Calculated properties

HSE run on rhombohedral ordered Mg0.5Zn0.5S0.75Te0.25 (R3m) finished: volume = 23 Å³/atom
GGA-PBEsol run on monoclinic MgVF6 (Cm) finished: volume = 14 Å³/atom
SevenNet-l3i5 (machine-learned potential) run on trigonal TaNb2SiC4 (P3m1), P3m1 ordered phase, 10% dissimilar pairs finished: volume = 13 Å³/atom
GGA-PBEsol run on trigonal IrNi3Pt6Al2 (P3m1) finished: volume = 14 Å³/atom
GGA-PBEsol run on rhombohedral Cd5Hg2Te7 (R3m), (0001) in-plane biaxial strain of -1.5% finished: volume = 34 Å³/atom
PET-OMat-S (machine-learned potential) run on Ti5Ru3 (P4/mmm) finished: volume = 15 Å³/atom
GAM run on D019 Fe3Ga, (0001) in-plane biaxial strain of -1.5% finished: volume = 12 Å³/atom; vs observed: unstrained Fe3Ga (Pm-3m): volume 12.45 Å³/atom (diffraction)
HSE12 run on monoclinic La4SbAs2Te (P2/m) finished: volume = 32 Å³/atom
GGA-PBEsol run on monoclinic Cd3Zn4SSe6 (Cm), +0.75% uniaxial strain parallel to [010] finished: volume = 24 Å³/atom
PET-OMat-S (machine-learned potential) run on Sn2Si4GeC (Pm) finished: volume = 21 Å³/atom
GGA-PBEsol run on Cr3Si-type Nb3Rh finished: volume = 17 Å³/atom; vs observed: volume 16.73 Å³/atom (diffraction)
GGA-PBEsol run on Mg2Cd2ZnSe5 (Imm2) finished: volume = 26 Å³/atom
r²SCAN run on orthorhombic VPd5 (Cmmm), (100) in-plane biaxial strain of -2.4% finished: volume = 14 Å³/atom
GGA-PBEsol run on tetragonal MgAu4As2 (P42/mnm) finished: volume = 19 Å³/atom
HSE06+D3(BJ) run on trigonal TiPt2S2Se4 (P3m1), under 1 GPa finished: volume = 19 Å³/atom
r²SCAN run on Y4Au4SiGe3 (Cm), -1.2% biaxial strain in the (010) plane finished: volume = 21 Å³/atom
SevenNet-l3i5 (machine-learned potential) run on orthorhombic NiIr2Cu3 (Pmmm) finished: volume = 13 Å³/atom
r²SCAN run on CaLaY2Te4 (P2/m) finished: volume = 31 Å³/atom
GGA-PBEsol run on trigonal MgPb3Sn2Se6 (P3m1), +1% uniaxial strain parallel to [11-20] finished: volume = 26 Å³/atom
PET-OMat-S+D3(BJ) (machine-learned potential) run on triclinic C22H10Cl4N2 (P-1), under 3 GPa finished: volume = 11 Å³/atom; vs observed: C22H10Cl4N2 (P-1) at ambient pressure: volume 12.57 Å³/atom (174 K, diffraction)
r2SCAN+D3(BJ) run on orthorhombic CFN (Pmmn), under 1.5 GPa finished: volume = 14 Å³/atom
r²SCAN run on YNiCuZn (R3m) finished: volume = 17 Å³/atom
PET-OMAD-S (machine-learned potential) run on tetragonal zinc selenide (P42/mnm) finished: volume = 24 Å³/atom; vs observed: ZnSe (F-43m): volume 22.55 Å³/atom (diffraction)
GGA-PBEsol run on hexagonal Sc6PtTe2 (P-62m) finished: volume = 21 Å³/atom